| formula | symmetry | lab value | theory | remark | average volume per atom [Å³ per atom] |
|---|---|---|---|---|---|
| Ga2Ag7Au2 | #12 | - | r2SCAN | - | 17.4 |
| K2SrZn2Se4 | C2/m | - | PBEsol | - | 27.4 |
| V8N | #136 | - | r²SCAN+rVV10 | - | 12.3 |
| V5Se3S | #8 | - | r2SCAN | - | 15.4 |
| Zn2PBr | #122 | - | SevenNet-0 (machine-learned potential) | - | 24.9 |
| GaInAg2Au8 | #12 | - | r2SCAN | - | 17.6 |
| Zr2Mg | #12 | - | SevenNet-l3i5 (machine-learned potential) | - | 23.6 |
| Fe3TiTa2As3 | #38 | - | PBEsol | - | 13.4 |
| Ca2Ir2InSn3 | Cm | - | r²SCAN+D3(BJ)-ATM | - | 22.0 |
| SnPbSTe | #11 | - | HSE06 | - | 29.7 |
| Ag4Ti3 | #139 | - | PBEsol | - | 16.4 |
| Zr6TeSe5 | #189 | - | r2SCAN | - | 20.7 |
| Li6Ni | #12 | - | PET-OMat-S (machine-learned potential) | - | 15.8 |
| FeLiSi2O6 pyroxene | #15 | volume 10.42 Å³/atom (298 K, diffraction) | rigid-ion Morse (force field) | not the ground state | 10.2 |
| HfCrSi | Pnma | - | r2SCAN | - | 15.0 |
| As4SeS3Br4 | Cm | - | rVV10 | - | 26.3 |
| Cu2CaSr3Sb2 | #115 | - | HSE06 | - | 29.3 |
| Zn3MgBa4Ge4 | #44 | - | PBEsol | - | 27.5 |
| Ag3TeSe3Cl | #160 | - | PET-OMAD-S (machine-learned potential) | - | 27.0 |
| SrCa3O12 | C2 | - | HSE06 | - | 12.8 |
| AgSc5S8 | #216 | - | r2SCAN | - | 22.1 |
| IrLaGe2Si | #107 | - | r²SCAN+SOC | - | 19.3 |
| LiTaCoAl | F-43m | - | PBEsol | - | 12.7 |
| CaO | #194 | CaO (Fm-3m): volume 13.97 Å³/atom (293 K, diffraction) | rigid-ion Morse (force field) | - | 16.8 |
| Al3AuPt2Zr3 | #189 | - | PET-MAD-S 1.6 (machine-learned potential) | doubtful: it relaxed to a cell whose proportions differ from the given one's by over 8% | 18.0 |
| AlNaSe2 | #15 | - | HSE06 | - | 25.4 |
| In4AuAg5Sb4 | #2 | - | SevenNet-l3i5 (machine-learned potential) | doubtful: the cells may differ in a second way, such as a distortion that only some of them made, so their differences needn't come from the stated change | 24.9 |
| AuCuCs2Br6 | #139 | - | r2SCAN | - | 33.0 |
| AuSr2P | #160 | - | PBEsol | doubtful: it relaxed to a cell whose proportions differ from the given one's by over 8% | 30.5 |
| FeCo6Pd | P3m1 | - | PET-OMat-S (machine-learned potential) | - | 11.6 |
| VTi2Ge2 | #127 | - | SevenNet-0 (machine-learned potential) | - | 15.7 |
| CsLiI2 | Immm | - | PET-OMat-S (machine-learned potential) | - | 44.3 |